First-principles data

Q: What does GGA-PBEsol give for a V_Zn^0 center in Mg3 S4 Zn1 (Cmmm) (32-atom simulation cell, with respect to the elemental phases)?
A: The E_f is 3.3 eV.

When Fe0.5Ni0.5 (alloy, Fm-3m) is measured, the saturation moment per atom is 1.69 μB (experimental value quoted from Swartzendruber et al.).
Q: What does RPBE give for Fe1 Ni1 (P4mm)?
A: The net spin moment is 1.6 μB/atom.

Experimentally, bulk BAs (F-43m) has a smallest direct gap of 4.12 eV (298 K, ellipsometry).
Q: What does HSE03 give for an isolated sheet of BAs (boron monoarsenide) (P6_3/mmc) (3-layer slab)?
A: The calculated minimum direct band gap is 0.273 eV.

Task: estimate the optB88-vdW result for a 3C-carborundum(110) slab (H-capped slab of thickness 15.4 Å).
Answer: γ (relative to bulk and molecular H2) 0.014 J/m2

Task: estimate the LDA result for a neutral Ge vacancy (site 3 of 5) in Pb2Ge5Si5 (P3m1) (36-atom cell, from the pure elements).
Answer: E_f 3.4 eV

Task: estimate the WC result for famatinite-type Cu3AsSe4.
Answer: density of states N(E) averaged over approximately E_F ± 0.4 eV 0.396 states/eV per atom

Task: estimate the r²SCAN result for a S_N center in B1 La1 N1 Ni1 (P4/nmm) (S doping level: 12.5%).
Answer: density of states N(E) averaged over approximately E_F ± 0.4 eV 0.415 states/eV per atom

Q: What does GGA-PBE give for the (010) surface of Li2TaNbO6 (Amm2) (6.6 Å film)?
A: The IP is 7.9 eV.

Q: What does GGA-PBEsol give for Si2CGe (Pmm2)?
A: The unit cell dimension a is 3.368 Å, the length of lattice vector b is 3.566 Å and the c-axis length is 5.115 Å.

Q: What does GGA-PBE give for an As_i^0 center in As1 In2 P1 (P-4m2) (32-atom simulation cell)?
A: The net spin magnetic moment per cell is 0.926 μB and the largest single-site spin moment (m_max) is 0.159 μB.

Q: What does PBE+D3(BJ) give for an isolated sheet of As1 P1 S6 V2 (Cm) (1 ML) (remark: doubtful)?
A: The vacuum work function is 4.9 eV.

Q: What does GGA-PBE give for a (0001) slab of NiSi2 (nickel disilicide) (P-3m1) (10.6 Å thick layer)?
A: The density of states N(E) averaged over approximately E_F ± 0.2 eV is 0.470 states/eV per atom.